MgAl2GeO6 [R-3, No. 148]
functional: DFT (LDA)
volume: 9.9 Å³/atom

NdTe3 [Cmcm]
functional: r2SCAN+D3(BJ)
volume: 31.0 Å³/atom
expt.: NdTe3 (Ama2): volume = 30.64 Å³/atom (diffraction)